DFT results

At the DFT (LDA) level, VSnS4 (P2/m) shows a density of states within about 0.2 eV of the Fermi level of 0.514 states/eV per atom, a spin polarisation near the Fermi level of 27.66 % and a largest spin moment on one atom of 0.515 μB.

At the DFT (LDA) level, neutral Cu<sub>i</sub> in hexagonal TaMoS<sub>2</sub>Se<sub>2</sub> (#187) (24-atom supercell, elemental reference states) (remark: doubtful: it includes the strain energy of another functional's geometry) shows a formation energy of -0.3 eV.

At the GFN1-xTB (tight binding) level, WSSe (P3m1) (remark: doubtful: it relaxed to a cell whose proportions differ from the given one's by over 8%) shows a calculated widest gap near the Fermi level of 1.274 eV and a calculated gap between filled and empty levels of 1.274 eV. In the lab, WSSe (P3m1) shows an optical gap of 1.9 eV (film, 1 layer, 0 K, photoluminescence).

At the DFT-PBE level, a neutral Mg vacancy in Li4CaMgSi2 (R3m) (32-atom cell) shows a density of states within about 0.4 eV of the Fermi level of 0.261 states/eV per atom.

According to HSE06@PBE, neutral O<sub>i</sub> in cubic NaLiSiH<sub>6</sub> (#216) (supercell of 36 atoms) has a calculated widest gap near the Fermi level of 2.923 eV and a calculated gap between filled and empty levels of 2.923 eV.

At the HSE03 level, trigonal InGaAlP<sub>3</sub> (#156) shows a calculated smallest direct gap of 1.822 eV.

According to revTPSS, alpha-trisilicon tetranitride (remark: doubtful: it includes the strain energy of another functional's geometry) has a formation energy of -1.2 eV per atom. Measurements on it find a formation enthalpy of -828.9 kJ/mol (α).

According to PBE0@PBE, a sheet of alpha-GeSe (Pnma) (3 layers) has a calculated smallest direct gap of 2.130 eV. Measurements on GeSe (Pnma) find a smallest direct gap of 1.52 eV (nanostructure, 4 layers, diffuse reflectance).